bismuth titanium fluoride (BiTiF6) (R-3, rhombohedral); r²SCAN; magnetic moment per atom: 0.12 Bohr magnetons per atom
uranium oxide (U3O8) (Cmmm, orthorhombic), biaxial ε_∥ = +0.75%, (010) plane; PBEsol+SOC (remark: doubtful); magnetic moment per atom: 0.10 Bohr magnetons per atom
intermetallic NbMoRuCo3 (R3m, rhombohedral); r²SCAN; magnetic moment per atom: 0.93 Bohr magnetons per atom
intermetallic Fe3Co3Pd4 (P3m1, trigonal); vdW-DF2; magnetic moment per atom: 1.41 Bohr magnetons per atom
intermetallic Cu3Fe7Ni2Pd2 (P4mm, tetragonal); r²SCAN; magnetic moment per atom: 1.57 Bohr magnetons per atom
intermetallic Co3Pt2Ni3 (R-3m, rhombohedral); r2SCAN+rVV10; magnetic moment per atom: 1.13 Bohr magnetons per atom
intermetallic UPb2 (Cmmm, orthorhombic); WC; magnetic moment per atom: 0.90 Bohr magnetons per atom
intermetallic UPt2Sn (P63/mmc, hexagonal), biaxial ε_∥ = +2.4%, (0001) plane; HSE06; magnetic moment per atom: 0.57 Bohr magnetons per atom
palladium platinum iron telluride (PdPtFeTe6) (P312, trigonal); r²SCAN; magnetic moment per atom: 0.08 Bohr magnetons per atom
zirconium niobium vanadium nitride (ZrNb2VN4) (P2/m, monoclinic), antiferromagnetic order between adjacent (001) planes; HSE06; magnetic moment per atom: 0.05 Bohr magnetons per atom
intermetallic MnPtNiGa (F-43m, cubic), under an applied pressure of 12 GPa; LDA; magnetic moment per atom: 0.96 Bohr magnetons per atom
Cu3Au-type Ni3Pt, +3.6% [110]/[001] shear strain; optB86b-vdW+SOC; magnetic moment per atom: 0.53 Bohr magnetons per atom; vs expt.: unstrained Ni3Pt (Cu3Au type, Pm-3m): saturation moment per atom 0.415 μB (0 K, ordered state)
L10 PtNi (P4/mmm, tetragonal), +2.4% equibiaxial strain in (100), other strain components zero; r2SCAN-L; magnetic moment per atom: 0.57 Bohr magnetons per atom; vs expt.: unstrained PtNi (disordered, Fm-3m): saturation moment per atom 0.25 μB (disordered, vibrating sample magnetometer)
CrSiO3 (Pmma); DD-r2SCANH (remark: not the ground state); magnetic moment per atom: 0.80 Bohr magnetons per atom
C14H8Fe2N6O4S4 (P-1, triclinic), under an applied pressure of 4 GPa; LDA; magnetic moment per atom: 0.05 Bohr magnetons per atom
calcium nickel manganese oxide (Ca3NiMnO6) (R-3c, rhombohedral); mTASK (remark: not the ground state); magnetic moment per atom: 0.45 Bohr magnetons per atom
intermetallic CuNi2In (I-4m2, tetragonal), same cell size and shape as PtNi2In; rMS-RPBEl; magnetic moment per atom: 0.00 Bohr magnetons per atom
Pt3Ni4Si (P4/mmm), at 9 GPa; PBEsol+SOC; magnetic moment per atom: 0.18 Bohr magnetons per atom
MnAu2SiS3Te (Cm, monoclinic); r²SCAN; magnetic moment per atom: 0.62 Bohr magnetons per atom
EuOBr (P4/nmm, tetragonal), +2.4% axial strain along [001] at fixed cross-section; HSE06+D3(BJ); magnetic moment per atom: 2.00 Bohr magnetons per atom
ilmenite-type TiNiO3; r2SCANh; magnetic moment per atom: 0.40 Bohr magnetons per atom; vs expt.: saturation moment per atom 0.446 μB (in a saturating field, 1.5 K, pulsed-field magnetisation)
intermetallic MnCo2Cu4Pt (Fmm2, orthorhombic); GGA-PBEsol; magnetic moment per atom: 0.92 Bohr magnetons per atom
scandium iron cobalt carbide (ScFe2CoC) (P4/mmm, tetragonal); r2SCAN+rVV10; magnetic moment per atom: 1.00 Bohr magnetons per atom
manganese bismuth oxide (MnBiO4) (I41/amd, tetragonal), ++−− spin pattern; HSE06; magnetic moment per atom: 0.00 Bohr magnetons per atom